Mn$_{2}$Co (space group No. 139)
functional: DFT (r2SCAN)
net magnetization: 0.00 Bohr magnetons per atom

CaCo$_{3}$Cu$_{5}$ (space group No. 191)
functional: DFT (r2SCAN)
remark: the magnetic order is undecided
net magnetization: 0.63 Bohr magnetons per atom

Co2MnSi (space group Imm2)
functional: DFT (r2SCAN)
atomic volume: 11.3 A^3/atom
observed: Co2MnSi (Fm-3m): volume = 11.09 Å³/atom (diffraction)

ZnGaGeN$_{3}$ (space group No. 9)
functional: DFT (r2SCAN)
net magnetization: 0.00 Bohr magnetons per atom

ZrTi3TaN5 (space group R3m)
functional: DFT (r2SCAN)
crystallographic density D$_{x}$: 7.91 g/cm3
formation energy with respect to competing phases: 46 meV per atom
atomisation energy per atom: 6.95 eV atom⁻¹
D(E$_{F}$): 0.32 per eV per atom

Ti8OsCu2Te (space group C2/m)
functional: HSE06+D3
net magnetization: 0.00 Bohr magnetons per atom

Si$_{3}$BP$_{5}$ (space group No. 21)
functional: r²SCAN+rVV10
crystallographic density D$_{x}$: 2.71 g/cm3
formation energy with respect to competing phases: 105 meV per atom
atomisation energy per atom: 4.41 eV atom⁻¹
D(E$_{F}$): 0.01 per eV per atom

GaSi3N5 (space group P-6)
functional: DFT (r2SCAN)
formation energy per atom: -0.93 eV atom⁻¹

Ni4Co3V9B18N18Cl32 (space group Cm)
functional: r²SCAN+rVV10
remark: the magnetic order is undecided
net magnetization: 0.12 Bohr magnetons per atom

Ho$_{3}$Ru$_{3}$InGa$_{8}$ (space group No. 221)
functional: PBEsol+DMFT at 600 K with a fixed double counting
remark: 4f levels left out
magnetic-ion character at the poorer band edge in DMFT, set to 0 if gapless or if a wide band determines the gap: 0.00 %

Gd$_{2}$Ni$_{2}$O$_{5}$ (space group No. 14)
functional: r²SCAN+U
remark: the magnetic order is undecided
net magnetization: 0.39 Bohr magnetons per atom

Co$_{9}$Si$_{4}$B$_{2}$ (space group No. 121)
functional: DFT (r2SCAN)
net magnetization: 0.42 Bohr magnetons per atom

Tl4In2TeSe4 (space group Cmc21)
functional: HSE06+D3
formation energy per atom: -0.47 eV atom⁻¹

MgBeS$_{2}$ (space group No. 31)
functional: r²SCAN+rVV10
formation energy per atom: -1.39 eV atom⁻¹

MgCu$_{2}$Ag (space group No. 156)
functional: DFT (r2SCAN)
formation energy per atom: -0.04 eV atom⁻¹

Co2O(PO4) (space group P4122)
functional: DFT (r2SCAN)
formation energy per atom: -1.77 eV atom⁻¹

FeCo$_{8}$Ir$_{3}$B$_{4}$ (space group No. 6)
functional: DFT (r2SCAN)
atomic volume: 10.1 A^3/atom

niobium diarsenide (NbAs$_{2}$) (space group No. 12), reaction: uptake_N2
functional: the RPA on a reaction (on r²SCAN's orbitals)
RPA energy released on N$_{2}$ uptake: 1.07 eV per molecule

VPt$_{2}$Al$_{3}$ (space group No. 19)
functional: DFT (r2SCAN)
crystallographic density D$_{x}$: 9.71 g/cm3
formation energy with respect to competing phases: 155 meV per atom
atomisation energy per atom: 5.25 eV atom⁻¹
D(E$_{F}$): 0.33 per eV per atom

Nb7V2O9 (space group P4/mmm)
functional: DFT (r2SCAN)
formation energy per atom: -2.19 eV atom⁻¹

LiCo$_{2}$Rh (space group No. 12)
functional: DFT (r2SCAN)
atomic volume: 12.0 A^3/atom

NaRuO$_{2}$F$_{2}$ (space group No. 114)
functional: DFT (r2SCAN)
computed electronic band gap: 0.30 eV

CoInTeO5 (space group Pc)
functional: r²SCAN+U+rVV10
crystallographic density D$_{x}$: 6.63 g/cm3
formation energy with respect to competing phases: 123 meV per atom

SrAg$_{2}$O$_{2}$ (space group No. 141)
functional: r²SCANh
computed lowest direct bandgap: 2.53 eV
crystallographic density D$_{x}$: 6.70 g/cm3
formation energy with respect to competing phases: 31 meV per atom

Fe2PdAg (space group P4/mmm)
functional: DFT (r2SCAN)
remark: the magnetic order is undecided
max. atomic moment: 3.18 μB
spontaneous magnetization: 1.27 T
modulus of the electron spin polarization P(E$_{F}$): 53 %
E(lowest non-FM order) − E(FM): 4 meV per magnetic atom

HgNiO$_{2}$ (space group No. 166)
functional: r²SCAN+U
net magnetization: 0.00 Bohr magnetons per atom

Ni₂CoMoO₆ (space group Pc, monoclinic)
functional: r²SCAN+U
atomic volume: 11.2 A^3/atom

Cr$_{3}$BS$_{6}$ (space group No. 148)
functional: r²SCAN+rVV10
net magnetization: 0.00 Bohr magnetons per atom

CoZn (space group No. 187)
functional: DFT (r2SCAN)
net magnetization: 0.89 Bohr magnetons per atom

MoNi$_{2}$ZnP$_{3}$ (space group No. 6)
functional: r²SCAN+rVV10
formation energy per atom: -0.41 eV atom⁻¹

Y$_{7}$B$_{10}$ (space group No. 71), no spin
functional: DFT (r2SCAN)
formation energy per atom: -0.50 eV atom⁻¹

WFeP (space group No. 189)
functional: DFT (r2SCAN)
net magnetization: 0.00 Bohr magnetons per atom